Task: estimate the r2SCAN + SOC result for Be₄CoGa (#216).
Answer: SOC-induced valence-band spin splitting 11 meV and spin-orbit-induced spin splitting in the conduction band 0.00 meV

Task: estimate the r2SCAN+rVV10 result for Ca₂K₃PaTe₆ (#12).
Answer: theoretical bandgap energy 1.5 eV

Q: What does r2SCAN+U give for BaO₆PuTi₂ (#47)?
A: The formation energy from the elements is -3.4 eV per atom.

Task: estimate the r2SCAN result for O₆RhSr₂Zn (#148).
Answer: abs(CQ) for Zn 1.46 MHz, frequency of the uppermost Zn NQR line 0.431 MHz, principal component of the electric field gradient at the rhodium site 0.53 ×10²¹ V/m², (Vxx − Vyy)/Vzz at the Rh site 0.25, principal component of the electric field gradient at the oxygen site 9.63 ×10²¹ V/m² and (Vxx − Vyy)/Vzz at the O site 0.06

Q: What does r2SCAN give for InSc₅Zn₄ (#123)?
A: The bulk modulus K is 80 GPa.

Q: What does r2SCAN give for AuLa₃ORh (#11)?
A: The reflectance at a wavelength of 450 nm is 42 %, the reflectance at a wavelength of 550 nm is 38 %, the reflectance at a wavelength of 633 nm is 45 % and the reflectance at a wavelength of 650 nm is 46 %.

Task: estimate the r2SCAN result for PdPt2Se4 (Fd-3m).
Answer: L* 79, colour parameter a* -4, yellowness (b*) 11 and CIELAB chroma C* 12

Q: What does r2SCAN+rVV10 give for GeLaSe₃ (#14)?
A: The mean Bader basin volume V_Bader of La is 22.2 Å3, the mean Bader basin volume V_Bader of Ge is 15.7 Å3 and the mean Bader basin volume V_Bader of Se is 31.6 Å3.

Task: estimate the r2SCAN+U result for Cu₃FeO₆ (#65).
Answer: mean Bader basin volume V_Bader of Cu 8.6 Å3, mean Bader basin volume V_Bader of Fe 8.0 Å3 and mean Bader basin volume V_Bader of O 10.9 Å3

Task: estimate the r2SCAN result for Co₁₂P₇Sr₂ (#174).
Answer: atomic volume 12 Å³ per atom

Task: estimate the r2SCAN result for CrHfW (#74).
Answer: principal component of the electric field gradient at the chromium site -3.07 ×10²¹ V/m², (Vxx − Vyy)/Vzz at the Cr site 0.23, abs(CQ) for Cr 11.1 MHz and frequency of the uppermost Cr NQR line 5.62 MHz

Task: estimate the r2SCAN + SOC result for GaLa₃MnSe₇ (#173).
Answer: magneto-crystalline anisotropy energy density K_MCA -0.068 MJ/m³ and magneto-crystalline anisotropy energy E_MCA -0.13 meV per magnetic atom

Task: estimate the r2SCAN result for AlPtRuTi (#119).
Answer: total DOS at the Fermi energy calculated with SOC 0.25 per eV per atom and SOC-corrected cohesive energy 5.84 eV per atom

Q: What does r2SCAN give for LaRhSe3 (Pnma)?
A: The C44 is 43.2 GPa, the C55 is 36.9 GPa and the C66 is 57.1 GPa.

Q: What does HSE06 give for F₇GePu (#4)?
A: The theoretical bandgap energy is 3.7 eV.

Task: estimate the r2SCAN+rVV10 result for CoSe₃V (#40).
Answer: number of electrons in occupied 3d states per Co atom 7.5, barycentre of the filled part of the Co 3d band referenced to the valence band edge Ev -2.79 eV, number of electrons in occupied 3d states per V atom 3.8, barycentre of the filled part of the V 3d band referenced to the valence band edge Ev -2.07 eV, number of electrons in occupied 4p states per Se atom 4.5 and barycentre of the filled part of the Se 4p band referenced to the valence band edge Ev -3.17 eV

Q: What does r2SCAN give for Au₄Cu₂Ga (#139)?
A: The abs(CQ) for Ga is 5.70 MHz and the frequency of the uppermost Ga NQR line is 2.85 MHz.

Q: What does r2SCAN give for Au₃Ba₂Ga₄Mg (#115)?
A: The L* is 80, the colour parameter a* is 3, the yellowness (b*) is 5 and the CIELAB chroma C* is 6.

Q: What does r2SCAN give for Cu3PS4 (P-43m)?
A: The g(EF) is 0.019 per eV per atom.

Task: estimate the r2SCAN result for CaPd2P2 (P4/mmm).
Answer: absorption cross section per particle volume (C_abs/V) for a small sphere immersed in water, 400 to 700 nm 23 μm²/μm³ and absorption cross section per particle volume (C_abs/V) for a small sphere immersed in water, 700 to 1350 nm 9.8 μm²/μm³

Q: What does r2SCAN+rVV10 give for C₉H₁₀O₄ (#2)?
A: The number of electrons in occupied 2p states per C atom is 2.6, the barycentre of the filled part of the C 2p band referenced to the valence band edge Ev is -5.20 eV, the number of electrons in occupied 1s states per H atom is 0.6, the barycentre of the filled part of the H 1s band referenced to the valence band edge Ev is -5.62 eV, the number of electrons in occupied 2p states per O atom is 4.4 and the barycentre of the filled part of the O 2p band referenced to the valence band edge Ev is -4.36 eV.

Task: estimate the r2SCAN result for AlFe₁₄Mo (#65).
Answer: average net Bader charge per Mo atom 0.15 e, average net Bader charge per Fe atom -0.11 e and average net Bader charge per Al atom 1.36 e

Q: What does r2SCAN give for Ca₂GeMg₂Si (#187)?
A: The formation energy from the elements is -0.5 eV per atom.

Q: What does r2SCAN give for Co₃Sc₂Si (#194)?
A: The Co–Co nearest-neighbor distance is 2.38 Å, the distance between the nearest cobalt and silicon atoms is 2.47 Å and the distance between the nearest scandium and cobalt atoms is 2.86 Å.

Q: What does r2SCAN give for Ca₃N₄Pu (#12)?
A: The NV (300 K) is 1.5e+20 cm⁻³, the energy offset ΔE to the next same-spin valence band is 0.02 eV and the E_VBM − E_VBM(opposite spin) is 0.59 eV.

Task: estimate the r2SCAN+rVV10 result for Pb2Cu(OH)2Cl3 (I41/acd).
Answer: atomic volume 18 Å³ per atom
Experiment gives Pb2Cu(OH)2Cl3 (I41/acd) a volume of 18.17 Å³/atom (293 K, diffraction).

Q: What does r2SCAN give for HgKO₂Rb (#107)?
A: The E(VB) − E(VB−1) is 0.00 eV.

Task: estimate the r2SCAN result for FeZr₃ (#12).
Answer: mean Bader basin volume V_Bader of Zr 19.7 Å3 and mean Bader basin volume V_Bader of Fe 21.7 Å3

Q: What does r2SCAN give for BaCaMnS₃ (#63)?
A: The T_ord (mean field) is 218 K, the Curie–Weiss temperature is -304 K, the bandwidth of spin-wave excitations is 28 meV, the maximum magnon velocity is 17 km/s and the smallest spin wave velocity is 1.3 km/s.

Q: What does r2SCAN give for CK₂LuO₇P (#11)?
A: The abs(CQ) for Lu is 539 MHz, the frequency of the uppermost Lu NQR line is 112 MHz, the principal component of the electric field gradient at the carbon site is 2.95 ×10²¹ V/m², the (Vxx − Vyy)/Vzz at the C site is 0.39, the principal component of the electric field gradient at the phosphorus site is -1.20 ×10²¹ V/m² and the (Vxx − Vyy)/Vzz at the P site is 0.12.

Q: What does r2SCAN give for Al₄NiRhSc₂ (#38)?
A: The mean Bader basin volume V_Bader of Sc is 11.6 Å3, the mean Bader basin volume V_Bader of Ni is 26.8 Å3, the mean Bader basin volume V_Bader of Rh is 32.5 Å3 and the mean Bader basin volume V_Bader of Al is 12.2 Å3.

Q: What does r2SCAN give for Pt3GeBi2 (Cmcm)?
A: The ε2^inter(0.5 eV) is 117, the ε2^inter(0.75 eV) is 102, the ε2^inter(1 eV) is 67, the ε2^inter(1.25 eV) is 43, the ε2^inter(1.5 eV) is 31 and the ε2^inter(2 eV) is 18.